DFT results

1. chalcopyrite AgGaS₂, (110) slab, 12.0 Å film: DFT-PBEsol CBM depth below vacuum 4.36 eV
2. In₂Ga₄AsSb₅ in P3m1, bismuth atom occupying an antimony lattice site (Bi_{Sb}) (site 3 of 5), 1 in 15: DFT-PBEsol substitutional energy 0.39 eV
3. Zr₆AlAs₂ in P6̄2m: HISS calculated band gap E_g 0.00 eV
4. SrH₂S₂ in P3̄m1, 2D sheet, 1 layer: HSEsol calculated band gap E_g 4.89 eV
5. InBN₂ in I4̄2d: rSCAN calculated largest spacing between adjacent energy levels near the Fermi level 2.202 eV, calculated ε(lowest unoccupied) − ε(highest occupied) 2.202 eV
6. Sr₂AlGeAs in P2₁/m: GW (G0W0@r2SCAN) calculated band gap E_g 0.56 eV
7. NiO₂, fluorine atom occupying an oxygen lattice site (F_{O}) in a sheet, 1 in 24: hybrid DFT (HSE06) M_tot per cell 1 μB
8. Sr₂FeAuO₆ in R3̄: MACE-MPA-0 (machine-learned potential) (remark: not the ground state) modulus of rigidity (Hill average) 30.81 GPa, polycrystalline Young's modulus (Hill) 85.58 GPa, C11 187.2 GPa, C12 126.4 GPa, C13 83.88 GPa, C33 195.8 GPa
9. Ag4Zn3 in I4/mmm, neutral Ag-on-Zn antisite (next to 4 Ag and 8 Zn), 35-atom cell, Zn-rich: PET-MAD-S 1.6 (machine-learned potential) (remark: doubtful: it relaxed to a cell whose proportions differ from the given one's by over 8%) formation enthalpy 0.02 eV
10. Ti₃Si in Pm3̄n, neutral oxygen interstitial (Oᵢ), 32-atom cell, Si-rich: DFT (r2SCAN) formation enthalpy -3.99 eV
11. RhNi in I4₁/amd, neutral rhodium vacancy (V_{Rh}), 36-atom cell: DFT-PBEsol electronic density of states near the Fermi level (within about 0.4 eV) 1.696 states/eV per atom
12. Ti₃Pt₂Ga in P4/mmm, germanium atom occupying a gallium lattice site (Ge_{Ga}), 1 in 4: DFT-PBEsol electronic density of states near the Fermi level (within about 0.4 eV) 0.907 states/eV per atom
13. Hg₄SSeTe₂ in I4̄2m, neutral mercury vacancy (V_{Hg}), 32-atom cell, from the pure elements: DFT (LDA) (remark: doubtful: it includes the strain energy of another functional's geometry) formation enthalpy 1.91 eV
14. Ru₅Rh₄Pt in Pm, neutral ruthenium vacancy (V_{Ru}) (site 3 of 5), 40-atom cell: DFT-PBEsol electronic density of states near the Fermi level (within about 0.4 eV) 1.167 states/eV per atom
15. ordered In₀.₅Ga₀.₅N in Pc: DFT-PBEsol calculated largest spacing between adjacent energy levels near the Fermi level 0.521 eV, calculated ε(lowest unoccupied) − ε(highest occupied) 0.521 eV [lab value: In0.5Ga0.5N (alloy, wurtzite, P63mc): band gap = 1.75 eV (film, 295 K, optical absorption)]
16. Zr₄Ta₂C₅ in C2/m: HSE03+SOC calculated band gap E_g 0.00 eV